Calculated properties

Th3P4-type Sb<sub>4</sub>U<sub>3</sub>, (111)-plane biaxial strain: +2.4% / PET-OMat-S+D3(BJ) (machine-learned potential) / cell volume per atom: 26 Å³/atom; vs lab value: unstrained Sb4U3 (I-43d): volume 27.02 Å³/atom (diffraction)
Cr<sub>2</sub>Ir<sub>3</sub>Pt<sub>3</sub> (Fmmm, no. 69) / PET-OMat-S (machine-learned potential) / enthalpy of formation: -0.2 eV/atom
AgCdLiS<sub>4</sub>Si (I-4, no. 82) / AM05 / calculated minimum direct band gap: 2.002 eV
F<sub>6</sub>GeLi<sub>2</sub> (P321, no. 150) / DFT-LDA (remark: doubtful: it includes the strain energy of another functional's geometry) / enthalpy of formation: -3.0 eV/atom